Experimentally, Nb2O5 (phase not stated) has a density of 4.47 g/cm³. When Nb2O5 (niobium oxide) [Cm, monoclinic] is calculated with r²SCAN, the calculated density is 4.915 g/cm3, the mean nearest-neighbour (NN) spacing is 1.915 Å, the lattice parameter a is 12.68 Å, the b is 7.003 Å, the unit cell dimension c is 7.157 Å and the β angle of the conventional unit cell is 122.1 °. We ran PBE+D3(BJ) on W3MoSe8 [Pm] and found that its calculated density is 8.698 g/cm3, its mean nearest-neighbour (NN) spacing is 2.545 Å, its lattice parameter a is 5.913 Å, its b is 3.284 Å, its unit cell dimension c is 12.58 Å and its mean interatomic distance between selenium and its 3 nearest neighbouring atoms is 2.569 Å. When HfSnGeSiO8 [C2, monoclinic] is calculated with GGA-PBEsol, the calculated density is 7.264 g/cm3, the mean nearest-neighbour (NN) spacing is 1.786 Å, the mean interatomic distance between tin and its 4 nearest neighbouring atoms is 2.073 Å and the mean interatomic distance between hafnium and its 4 nearest neighbouring atoms is 2.117 Å. When Cs2Se3 (Cmc21) is measured, a = 8.015, b = 11.406, c = 8.282 Å (diffraction, on the paper's own axes). We ran GGA-PBEsol on Cs2Se3 (cesium selenide) [Cmc2_1, orthorhombic] and found that its calculated density is 4.640 g/cm3, its mean nearest-neighbour (NN) spacing is 2.851 Å, its lattice parameter a is 7.742 Å, its b is 11.56 Å, its unit cell dimension c is 8.037 Å and its mean interatomic distance between cesium and its 7 nearest neighbouring atoms is 3.627 Å. When Mg6Sb3As [Cm, monoclinic] is calculated with GGA-PBE, the calculated density is 3.830 g/cm3, the mean nearest-neighbour (NN) spacing is 2.801 Å, the lattice parameter a is 16.19 Å, the b is 4.554 Å, the unit cell dimension c is 7.797 Å and the β angle of the conventional unit cell is 117.9 °. When SnGeSeS3 [P1, triclinic] is calculated with GGA-PBEsol, the calculated density is 3.861 g/cm3, the mean nearest-neighbour (NN) spacing is 2.286 Å, the lattice parameter a is 5.685 Å, the b is 5.787 Å, the unit cell dimension c is 6.229 Å and the mean interatomic distance between sulfur and its 2 nearest neighbouring atoms is 2.329 Å. We ran PBE+D3(BJ) on Bi3SbSe3Te3 [Cm, monoclinic] and found that its calculated density is 7.450 g/cm3, its mean nearest-neighbour (NN) spacing is 2.928 Å, its lattice parameter a is 19.77 Å, its b is 4.238 Å, its unit cell dimension c is 7.338 Å and its β angle of the conventional unit cell is 97.13 °. When HfZrO2STe [P2_1, monoclinic] is calculated with LDA, the calculated density is 7.896 g/cm3, the mean nearest-neighbour (NN) spacing is 2.266 Å, the lattice parameter a is 5.747 Å, the b is 5.770 Å, the unit cell dimension c is 5.854 Å and the β angle of the conventional unit cell is 91.77 °. When Al2InGa3As6 [Cm] is calculated with r²SCAN, the calculated density is 4.833 g/cm3, the mean nearest-neighbour (NN) spacing is 2.464 Å, the lattice parameter a is 21.11 Å, the b is 4.062 Å, the unit cell dimension c is 7.030 Å and the β angle of the conventional unit cell is 109.4 °. When Sn2Ge6Se7S [Cm, monoclinic] is calculated with rev-vdW-DF2, the calculated density is 5.432 g/cm3, the mean nearest-neighbour (NN) spacing is 2.582 Å, the lattice parameter a is 8.806 Å, the b is 7.872 Å, the unit cell dimension c is 11.93 Å and the β angle of the conventional unit cell is 111.5 °. We ran r²SCAN on ThCoPb [P-62m] and found that its calculated density is 12.58 g/cm3, its mean nearest-neighbour (NN) spacing is 2.881 Å, its lattice parameter a is 7.500 Å, its unit cell dimension c is 4.051 Å and its mean interatomic distance between lead and its 12 nearest neighbouring atoms is 3.148 Å. We ran r²SCAN on Cd6TeS3Se2 [Cm, monoclinic] and found that its calculated density is 5.215 g/cm3, its mean nearest-neighbour (NN) spacing is 2.600 Å, its lattice parameter a is 15.88 Å, its b is 4.307 Å, its unit cell dimension c is 10.21 Å and its β angle of the conventional unit cell is 105.4 °. When BaTeS2 [P-42_1m, tetragonal] is calculated with GGA-PBEsol, the calculated density is 5.357 g/cm3, the mean nearest-neighbour (NN) spacing is 2.676 Å, the lattice parameter a is 7.210 Å, the unit cell dimension c is 3.924 Å, the mean interatomic distance between tellurium and its 2 nearest neighbouring atoms is 2.477 Å and the mean interatomic distance between sulfur and its 2 nearest neighbouring atoms is 2.777 Å. As measured, LaPO4 (monazite, P21/c) has a density of 5.08 g/cm³ (calculated from cell). When LaPO4 [I41/amd] is calculated with GGA-PBEsol, the calculated density is 4.766 g/cm3, the mean nearest-neighbour (NN) spacing is 1.703 Å, the lattice parameter a is 7.200 Å, the unit cell dimension c is 6.289 Å and the mean interatomic distance between lanthanum and its 8 nearest neighbouring atoms is 2.482 Å. When NaLiO [F-43m] is calculated with GGA-PBEsol, the calculated density is 2.225 g/cm3, the mean nearest-neighbour (NN) spacing is 2.233 Å, the mean interatomic distance between sodium and its 4 nearest neighbouring atoms is 2.233 Å and the mean interatomic distance between lithium and its 4 nearest neighbouring atoms is 2.233 Å. We ran PBE+D3(BJ) on In4Al2Se3S3 [Cm, monoclinic] and found that its calculated density is 4.980 g/cm3, its mean nearest-neighbour (NN) spacing is 2.549 Å, its lattice parameter a is 11.27 Å, its b is 3.894 Å, its unit cell dimension c is 13.75 Å and its β angle of the conventional unit cell is 110.8 °. When KLi4TaO5 (potassium lithium tantalum oxide) [P-1, triclinic] is calculated with LDA, the calculated density is 4.856 g/cm3, the mean nearest-neighbour (NN) spacing is 1.949 Å, the lattice parameter a is 5.686 Å, the b is 5.775 Å and the unit cell dimension c is 7.978 Å. We ran GGA-PBE on Pb4SnSeS4 [Imm2, orthorhombic] and found that its calculated density is 7.054 g/cm3, its mean nearest-neighbour (NN) spacing is 2.961 Å, its lattice parameter a is 4.247 Å, its b is 6.015 Å, its unit cell dimension c is 21.28 Å and its mean interatomic distance between sulfur and its 6 nearest neighbouring atoms is 2.998 Å. When PtPdNi2SiGe3 [Pm, monoclinic] is calculated with GGA-PBEsol, the calculated density is 9.656 g/cm3, the mean nearest-neighbour (NN) spacing is 2.370 Å, the lattice parameter a is 5.424 Å, the b is 3.521 Å, the unit cell dimension c is 5.987 Å and the β angle of the conventional unit cell is 90.33 °. When HfZrGe4Si2O16 [C2/m, monoclinic] is calculated with GGA-PBEsol, the calculated density is 6.168 g/cm3, the mean nearest-neighbour (NN) spacing is 1.871 Å, the lattice parameter a is 8.895 Å, the b is 5.850 Å, the unit cell dimension c is 10.05 Å and the β angle of the conventional unit cell is 116.0 °. When Cd4S2TeSe [Pm, monoclinic] is calculated with GGA-PBE, the calculated density is 5.085 g/cm3, the mean nearest-neighbour (NN) spacing is 2.621 Å, the mean interatomic distance between selenium and its 4 nearest neighbouring atoms is 2.674 Å and the mean interatomic distance between tellurium and its 4 nearest neighbouring atoms is 2.810 Å. When CdHgSb2S4Cl2 [Pmn2_1, orthorhombic] is calculated with GGA-PBE, the calculated density is 5.042 g/cm3, the mean nearest-neighbour (NN) spacing is 2.541 Å, the lattice parameter a is 4.010 Å, the b is 9.266 Å, the unit cell dimension c is 13.39 Å and the mean interatomic distance between cadmium and its 6 nearest neighbouring atoms is 2.736 Å. In the lab, CdAl2S4 (I-4) shows a density of 3.062 g/cm³ (tetragonal, calculated from X-ray lattice parameters) and a = 5.564, c = 10.32 Å (thiogallate). We ran GGA-PBEsol on thiogallate-type CdAl2S4 and found that its calculated density is 3.162 g/cm3, its mean nearest-neighbour (NN) spacing is 2.299 Å, its lattice parameter a is 5.522 Å, its unit cell dimension c is 10.14 Å and its mean interatomic distance between aluminum and its 4 nearest neighbouring atoms is 2.263 Å. When Cs2CdCl3F [I4mm, tetragonal] is calculated with GGA-PBE, the calculated density is 3.606 g/cm3, the mean nearest-neighbour (NN) spacing is 2.681 Å, the lattice parameter a is 5.402 Å, the unit cell dimension c is 15.89 Å, the average Cl nearest-neighbor distance is 2.676 Å and the average F nearest-neighbor distance is 2.192 Å.